- PtSSe (P3m1, No. 156), under 1.5 GPa pressure: optB88-vdW calculated band gap 0.00 eV
- CaAu4In2 (I4/mmm, No. 139), (100) biaxial strain, ε = -1%: HSE06 calculated band gap 0.00 eV
- TiCo6Ge6 (P6/mmm), -0.75% uniaxial strain along [0001]: vdW-DF volume 13.8 Å³ per atom
- Sc6Sn2O (P-3m1, No. 164): PBEsol density of states within about 0.2 eV of the Fermi level 1.177 states/eV per atom
- CaFeNiSi2 (I-4m2): HSE06 calculated band gap 0.00 eV
- Sn3S4Te2 (P3m1): r2SCAN+D3(BJ) volume 26.0 Å³ per atom
- Al8P5As3 (Amm2), Amm2 order with 54% unlike pairs: mBJ calculated smallest direct gap 2.229 eV
- SnPb5S3Te3 (Cm, No. 8): PET-OMat-S (machine-learned potential) volume 31.6 Å³ per atom
- wurtzite aluminum nitride (P63mc, No. 186), [1-100]–[11-20] shear strain: +3%: PBEsol energy relative to the unstrained cell 3.573 meV/atom, shear stress 3.651 GPa
- AuNbS3 (P21/m, No. 11): LDA calculated band gap 0.00 eV
- Fe13Ni (Amm2), -1.5% biaxial strain in the (100) plane: PBEsol (remark: doubtful) longest distance from Fe to its first shell of neighbours 2.446 Å, strain normal to the (100) plane 0.631 %
- PbZn4Te5 (I4/mmm, No. 139): PBEsol volume 25.1 Å³ per atom
- Cs3NaNb4O12 (Im-3m, No. 229): r²SCAN (remark: doubtful) hole mass (harmonic mean over directions) 1.267 m_e
- Na4GaCl5 (C2/m, No. 12), (001) biaxial strain, ε = -1%: PBEsol mean electron mass 1.26 electron masses
- CaMgCo2Si2 (P-3m1, No. 164): LDA net moment 0.00 μB per atom
- Cd3MgS2Se2 (Cmmm, No. 65): r²SCAN lattice constant a 7.849 Å, lattice constant b 11.03 Å, lattice constant c 3.911 Å, density 5.726 g/cm³, mean distance to the nearest neighbour 2.734 Å, shortest distance from Mg to its first shell of neighbours 2.698 Å
- Bi2S2ICl (P3m1, No. 156): DD-RSH-CAM calculated band gap 1.73 eV
- ScHfIrCo (F-43m, No. 216), (110) biaxial strain, ε = +2%: r²SCAN net moment 0.26 μB per atom
- monoclinic silver carbonate: r²SCAN energy of formation -0.87 eV per atom [experiment: formation enthalpy = -506.14 kJ/mol (298 K)]
- TlNiAlF6 (P312), +3.6% biaxial strain in the (0001) plane: HSE06 volume 16.4 Å³ per atom
- HgCN2 (mercury(II) cyanamide) (P21/c, No. 14), under 2 GPa pressure: r2SCAN+rVV10 lattice constant a 5.437 Å, lattice constant b 6.998 Å, lattice constant c 6.464 Å, density 6.929 g/cm³, mean distance to the nearest neighbour 1.442 Å, shortest distance from Hg to its first shell of neighbours 2.109 Å [experiment: HgCN2 (P21/c): a = 5.552 Å (diffraction by Liu et al., on the paper's own axes)]
- Ga3B3As4Bi2 (P3m1, No. 156), +4.5% uniaxial deformation along [11-20], cell otherwise fixed: PBEsol energy relative to the unstrained cell 17.41 meV/atom, uniaxial stress, positive in tension 5.886 GPa
- NbAs2 (niobium diarsenide) (C2/m, No. 12): r²SCAN shortest distance from Nb to its first shell of neighbours 2.670 Å, longest distance from Nb to its first shell of neighbours 3.415 Å
- GaAl2As3 (P3m1), +2.4% biaxial strain in the (0001) plane: r²SCAN volume 23.7 Å³ per atom